SrMg4Sc (space group F-43m), +0.8% uniaxial strain along [110] by PET-OMat-S (machine-learned potential) (remark: without LO-TO splitting) => highest Γ-point phonon frequency 305 cm^-1
tetragonal RbLiWO4 (space group I-4, #82), uniaxially strained by -3.6% along [001], zero transverse strain by r²SCAN0 => computed E_gap 7.76 eV
orthorhombic BaCaAg2Sn2 (space group Imm2, #44), (100)-plane biaxial strain: -2.25% by mBEEF => volume per atom 26.8 Å^3/atom
cubic Ba2AlAsO6 (space group Fm-3m, #225) by LDA (VWN) => electron effective mass 0.16 m_e
rhombohedral CaC6 (space group R-3m, #166) by r2SCAN => formation energy per atom -0.16 eV/atom
Hf3Si2 (space group P4/mbm) by HSE06 => volume per atom 18.1 Å^3/atom
monoclinic K2NaSc3Se6 (space group Cm, #8) by r²SCAN+D3(BJ) (remark: doubtful: it includes the strain energy of another functional's geometry) => formation energy per atom -1.87 eV/atom
TiNbMn4 (space group F-43m) by LDA => density of states within about 0.2 eV of the Fermi energy 1.666 states/eV per atom, largest local magnetic moment (spin contribution) 0.000 μB
MgPd2In (space group Fm-3m) by r²SCAN-L => formation energy per atom -0.65 eV/atom
tetragonal AgZn2AlO4 (space group I-42m, #121) by PBE0 => computed E_gap 2.62 eV
tetragonal LuSb2O4Cl (space group P4/mmm, #123) by r2SCAN => unit-cell edge length a 3.745 Å, c 8.754 Å, calculated density 7.006 g/cm^3, nearest-neighbor distance averaged over all atoms 2.313 Å, shortest Sb–neighbor distance in the first coordination shell 2.149 Å, maximum first-shell bond length around antimony 2.149 Å
tetragonal TiAu2 (space group P4/nmm, #129) by r2SCAN => volume per atom 17.1 Å^3/atom [experiment: TiAu2 (I4/mmm): volume = 16.74 Å³/atom (diffraction)]
orthorhombic AgBiSnS4 (space group Imma, #74) by r2SCAN => wavenumber of the lowest-lying optical phonon at the Brillouin zone centre (negative if imaginary) 39.92 cm^-1, average lattice thermal conductivity at room temperature 1.359 W/(m·K), direction-averaged lattice contribution to the thermal conductivity at room temperature with every element isotopically pure 1.361 W/(m·K)
Ti2VAu (space group Ama2) by r2SCAN => unit-cell edge length a 5.008 Å, b-axis length 7.074 Å, c 7.046 Å, calculated density 9.144 g/cm^3, nearest-neighbor distance averaged over all atoms 2.562 Å
trigonal In2Al2SeTe3 (space group P3m1, #156) by optB86b-vdW (remark: doubtful: it includes the strain energy of another functional's geometry) => formation energy per atom -0.36 eV/atom
monoclinic PdPtGe2S4Se2 (space group Cm, #8) by r2SCAN (remark: doubtful: it includes the strain energy of another functional's geometry) => alloy formation enthalpy from the C2/m parent compounds PtGeS2Se and PdGeS2Se -0.694 meV/atom
tetragonal NaAlO2 (sodium aluminum dioxide) (space group I-42d, #122), with the lattice vectors of NaGaO2 by HSE06 => computed E_gap 5.41 eV
orthorhombic Cu3TaS2Te2 (space group Cmm2, #35), under 6 GPa by r2SCAN => volume per atom 20.9 Å^3/atom
rhombohedral Na2GeTeO6 (space group R-3, #148) by CAM-B3LYP+SOC => volume per atom 10.3 Å^3/atom [experiment: Na2GeTeO6 (P-31c): volume = 11.96 Å³/atom (diffraction)]
α-diarsenic triselenide, uniaxially strained by -3% along [001], zero transverse strain by r²SCAN+D3(BJ) => wavenumber of the lowest-lying optical phonon at the Brillouin zone centre (negative if imaginary) 18.46 cm^-1
trigonal Sc2HfIr2 (space group P-3m1, #164), uniaxially strained by +2.25% along [11-20], zero transverse strain by r2SCAN (remark: without LO-TO splitting) => highest Γ-point phonon frequency 251 cm^-1
VCoGe (space group P63/mmc) by HSE06 (remark: doubtful: the average over energy may be far from the value at the Fermi level itself, and can even change the other way) => density of states within about 0.2 eV of the Fermi energy 0.721 states/eV per atom
rhombohedral Mg5SSeTe3 (space group R3m, #160), under uniaxial strain of -1.6% in the [0001] direction by LDA => volume per atom 29.1 Å^3/atom
orthorhombic La2Ni2Sn (space group Immm, #71) by PET-OMat-S (machine-learned potential) => volume per atom 22.5 Å^3/atom
tetragonal Ga2GeSe (space group I-42d, #122), under 4 GPa by PBEsol => wavenumber of the lowest-lying optical phonon at the Brillouin zone centre (negative if imaginary) 53.90 cm^-1
MgZn2O3 (space group P3m1), +4.5% biaxial strain in the (0001) plane, other dimensions held by r2SCAN => computed smallest direct gap 1.596 eV [experiment: MgZn2O3 (alloy, P63mc): band gap = 3.99 eV (film, optical transmission)]
cubic In4BiP3 (space group P-43m, #215) by r2SCAN => calculated density 5.528 g/cm^3, nearest-neighbor distance averaged over all atoms 2.626 Å, unit-cell edge length a 6.115 Å, mean nearest-neighbour (NN) distance of phosphorus for a coordination number of 4 2.600 Å, mean nearest-neighbour (NN) distance of bismuth for a coordination number of 4 2.802 Å
orthorhombic MnPtNi4 (space group Cmmm, #65), uniaxially strained by +1.5% along [100], zero transverse strain by r2SCAN => wavenumber of the lowest-lying optical phonon at the Brillouin zone centre (negative if imaginary) 133.4 cm^-1
RuCu3 (space group P-6m2) by r²SCAN+SOC (remark: doubtful) => Fermi-surface average of vF 4.545 10⁵ m/s
tetragonal Mg4ZnO5 (space group I4/mmm, #139), under biaxial strain of +2.4% in the (001) plane, other dimensions fixed by rigid-ion Morse (force field) => E(ε) − E(0) 12.41 meV/atom, average of the two in-plane principal stresses (tension taken as positive) 8.136 GPa
trigonal Pt3TeS3Se2 (space group P3m1, #156) by HSE06+D3(BJ) => density of states within about 0.2 eV of the Fermi energy 0.136 states/eV per atom
tetragonal LuLi2GaS4 (space group I-4, #82) by r2SCAN => computed E_gap 3.48 eV